Tb3CoGaS7 (P63): theory against experiment

Lattice constant c. Calculations give 6.18 Å with DFT-PBE. Measurements give 6.097 Å (173 K, diffraction).

Volume. Calculations give 20.54 Å³/atom with DFT (r2SCAN) and 20.38 Å³/atom with DFT-PBE. Experiment gives 20.37 Å³/atom (173 K, diffraction).

Lattice constant a. Calculations give 9.561 Å with DFT-PBE. Experiment gives 9.622 Å (173 K, diffraction).